Task: estimate the PBEsol+SOC result for CoNiZnSn [F-43m].
Answer: electronic density of states near the Fermi level (within about 0.2 eV) 0.738 states/eV per atom, maximum local spin moment 0.442 Bohr magnetons and maximum magnitude of the site-projected orbital moment 0.039 Bohr magnetons

Task: estimate the HSE06+D3(BJ) result for Mo3S2Se3Te [Cm].
Answer: computed lowest direct bandgap 1.745 eV

Q: What does DFT (PBEsol) give for AgAlC4P2N2 [Cmm2] (remark: doubtful)?
A: The electron effective mass is 1.81 m_0.

Task: estimate the WC result for Zr4FeNi [I422] (remark: doubtful: it includes the strain energy of another functional's geometry).
Answer: energy of mixing ΔE_mix (reference states: Zr2Ni and Zr2Fe, both in space group I4/mcm) 16.62 meV per atom

Task: estimate the HSE06 hybrid DFT result for AgAuSn8 [C222].
Answer: electronic density of states near the Fermi level (within about 0.2 eV) 0.406 states/eV per atom

Q: What does DFT (PBEsol) give for HfIr2In [P4/mmm]?
A: The mean ρ0 × λ over crystal directions is 15.38 10⁻¹⁶ Ω m², the basal-plane resistivity scaling figure of merit (ρ0λ) is 44.48 10⁻¹⁶ Ω m², the bulk resistivity × MFP, c direction is 6.664 10⁻¹⁶ Ω m², the Poisson's ratio (Voigt–Reuss–Hill average) is 0.321, the longitudinal wave velocity of the polycrystalline aggregate is 4.487 km s⁻¹ and the aggregate shear-wave velocity VS is 2.304 km s⁻¹.

Task: estimate the HISS result for In3Ga4P7 [R3m] (on the lattice of In3Ga4As7).
Answer: computed lowest direct bandgap 1.322 eV

Task: estimate the MACE-MPA-0 (machine-learned potential) result for ScZnAlO4 [R3m].
Answer: atomic volume 11.1 A^3/atom

Task: estimate the DFT (PBEsol) result for Sc4SnO8 [C2/m] (remark: without LO-TO splitting).
Answer: highest-frequency Γ mode without LO–TO splitting 677 1/cm

In the lab, Cu2CdSnSe4 (I-42m) shows a band gap of 0.89 eV.
Task: estimate the HSEsol result for stannite copper cadmium tin selenide.
Answer: computed bandgap energy 0.66 eV

When Fe0.5Ni0.5 (alloy, Fm-3m) is measured, the ordered moment is 2.54 μB (single crystal, for Fe, 300 K, disordered, neutron scattering).
Q: What does r2SCAN meta-GGA give for L10 NiFe [P4/mmm]?
A: The electronic density of states near the Fermi level (within about 0.2 eV) is 0.627 states/eV per atom, the spin polarization near the Fermi level is -52.72 % and the maximum local spin moment is 2.962 Bohr magnetons.

Task: estimate the DFT (PBEsol) result for Rh5Pt [Cmmm].
Answer: atomic volume 13.7 A^3/atom

Q: What does DFT (PBEsol) give for InGa6P4Sb3 [Cm] (remark: without LO-TO splitting)?
A: The highest-frequency Γ mode without LO–TO splitting is 353 1/cm.

Q: What does PET-OMat-S (machine-learned potential) give for β-cobalt pyrophosphate (remark: without LO-TO splitting)?
A: The highest-frequency Γ mode without LO–TO splitting is 1083 1/cm.

Q: What does mBJ give for SnPb3Cl8 [Cm]?
A: The electron effective mass is 0.77 m_0.

Q: What does SevenNet-0+D3(BJ) (machine-learned potential) give for Na3ScP2O8 [C2/m]?
A: The lowest optical phonon frequency at Γ (imaginary shown as negative) is 43.24 1/cm.

Task: estimate the DFT (PBEsol) result for NbW [Fd-3m] (-3% uniaxial strain along [001], other dimensions held).
Answer: lowest optical phonon frequency at Γ (imaginary shown as negative) 178.4 1/cm

Task: estimate the AM05 result for BaMgAu2Al2 [P-3m1].
Answer: electronic density of states near the Fermi level (within about 0.2 eV) 0.447 states/eV per atom

Task: estimate the HISS result for rock-salt InAs [Fm-3m] (on the lattice of InP).
Answer: electronic density of states near the Fermi level (within about 0.2 eV) 0.394 states/eV per atom and Fermi velocity averaged over the Fermi surface 9.363 10⁵ m/s

Q: What does HSE06 hybrid DFT give for Ti4GaGeN2 [P-6m2]?
A: The computed bandgap energy is 0.00 eV.

Q: What does MACE-MPA-0 (machine-learned potential) give for FeCu2Ga4 [I4/mmm] (-3% biaxial strain in the (100) plane, other dimensions held) (remark: without LO-TO splitting)?
A: The highest-frequency Γ mode without LO–TO splitting is 302 1/cm.

Task: estimate the HSE12s result for MnP-type nickel monosilicide (+4.5% biaxial strain in the (001) plane) (remark: doubtful: it relaxed to a cell whose proportions differ from the given one's by over 8%).
Answer: electronic density of states near the Fermi level (within about 0.2 eV) 0.219 states/eV per atom, strain energy Es 44.22 meV per atom and average in-plane normal stress (+ tensile, − compressive) 11.76 GPa

Q: What does HSE06 hybrid DFT give for LaScCu2O2Te2 [P4mm]?
A: The electron effective mass is 0.72 m_0.

Task: estimate the MS0 result for ScInAlN3 [P-3m1].
Answer: reciprocal of the direction-averaged inverse hole effective mass 0.629 m_0

Task: estimate the DFT-LDA result for GePTe3 [R-3] (+3% biaxial strain in the (0001) plane).
Answer: strain energy Es 11.82 meV per atom and average in-plane normal stress (+ tensile, − compressive) 2.418 GPa

Q: What does SevenNet-0 (machine-learned potential) give for AlSiO3 [P-31m]?
A: The lowest optical phonon frequency at Γ (imaginary shown as negative) is 241.5 1/cm.

Task: estimate the r2SCAN meta-GGA result for MgGaAl [I4mm].
Answer: basal-plane resistivity scaling figure of merit (ρ0λ) 6.401 10⁻¹⁶ Ω m² and bulk resistivity × MFP, c direction 8.946 10⁻¹⁶ Ω m²

Task: estimate the DFT (PBEsol) result for Pb2Zn2Se3Te [C2].
Answer: density ρ 6.212 g/cm^3, avg. NN distance rNN 2.577 Å, cell parameter a 12.70 Å, b-axis lattice constant 6.342 Å, lattice parameter c 6.693 Å and β (conventional cell) 115.5 deg

Task: estimate the MACE-MPA-0+D3(BJ) (machine-learned potential) result for NaLa2TaS4O2 [P1] (remark: doubtful).
Answer: E_form -2.27 eV/atom

Q: What does DFT (PBEsol) give for PbMoF6 [R-3] (remark: doubtful)?
A: The density ρ is 4.562 g/cm^3, the cell parameter a is 5.864 Å and the lattice parameter c is 15.29 Å.

Task: estimate the HISS result for TiCoAl5 [P4/mmm] (remark: doubtful: the k-mesh, or the interpolation on it, may be too coarse).
Answer: electronic density of states near the Fermi level (within about 0.2 eV) 0.237 states/eV per atom

Q: What does PET-OMat-S (machine-learned potential) give for Pd2PtAl3 [P4/mmm]?
A: The lowest optical phonon frequency at Γ (imaginary shown as negative) is 64.11 1/cm.